With r²SCAN, we obtain for Mg₄In₅Al (P4/m, No. 83) a cell volume per atom of 22.5 Å³/atom.
With HSE06 with spin-orbit coupling, we obtain for RuAl₂ (I4/mmm, No. 139) an offset of the lowest direct bandgap above the fundamental bandgap (HSE06 hybrid functional with spin–orbit interaction) of 0.73 eV and a decrease in the HSE06 bandgap on including SOC of -0.01 eV.
With r²SCAN+DMFT at 600 K with a fixed double counting, paramagnetic, with an assumed rate for phonons, we obtain for orthorhombic MnCoGe a DMFT resistivity at 600 K of 215 μΩ cm and a thermopower S (DMFT, PM phase, 600 K) of -21 μV K⁻¹.
Calculations on AgCdInS₃(100) (Cm, No. 8) with r²SCAN (remark: may be polar) yield a surface energy σ of 0.53 J/m².
Calculations on MgAlCrS4 (Imma) with r²SCAN yield a cell volume per atom of 18.8 Å³/atom.
With HSE, we obtain for AgMgGaTe₃ (Cm, No. 8) a computed direct gap Eg^dir of 1.04 eV, a volumetric mass density of 5.06 g cm⁻³ and an energy relative to competing phases of 27 meV atom⁻¹.
Calculations on the (001) surface of AsSe2 (C2) with r²SCAN+rVV10 yield a surface energy σ of 0.17 J/m².
Calculations on Mg₄HgS₅ (C2/m, No. 12) with r²SCAN+rVV10 yield an energy relative to competing phases of 36 meV atom⁻¹.
Calculations on Ba₇Nb₄MoO₂₀ (P3m1, No. 156) with r²SCAN+rVV10 yield a volumetric mass density of 5.93 g cm⁻³, an energy relative to competing phases of 16 meV atom⁻¹ and a crystal binding energy relative to isolated atoms of 6.47 eV atom⁻¹.
With HSE, we obtain for Ca2Y2O5 (Cmce) a computed direct gap Eg^dir of 5.32 eV, a computed band gap with SOC of 5.31 eV, a volumetric mass density of 4.82 g cm⁻³ and an energy relative to competing phases of 131 meV atom⁻¹.
With r²SCAN, we obtain for Li₂Ca₂Cu₁₅(02-21) (R-3m, No. 166) a surface energy σ of 1.32 J/m².
With r²SCAN, we obtain for YAu₂ (Imma, No. 74) a formation energy from the elements of -0.83 eV atom⁻¹. In the lab, YAu2 (I4/mmm) shows a formation enthalpy of -253.8 kJ/mol (high-temperature direct synthesis calorimetry).
Calculations on Rh3Ge5 (P21/c) with Boltzmann equation in r²SCAN yield an off-diagonal share of the lattice thermal conductivity at 300 K from r2SCAN Boltzmann transport of 25.77 % and a r2SCAN BTE mode-averaged phonon linewidth normalized by frequency at 300 K of 1.76 %.
With HSE, we obtain for AgHgS (C2/m, No. 12) a computed direct gap Eg^dir of 2.02 eV and a computed band gap with SOC of 1.84 eV.
Calculations on BaZr₅O₁₁ (P2₁/c, No. 14) with r²SCANh yield a computed bandgap of 5.71 eV.
With HSE, we obtain for calcium trisulfide (Aea2, No. 41) a computed bandgap of 1.84 eV.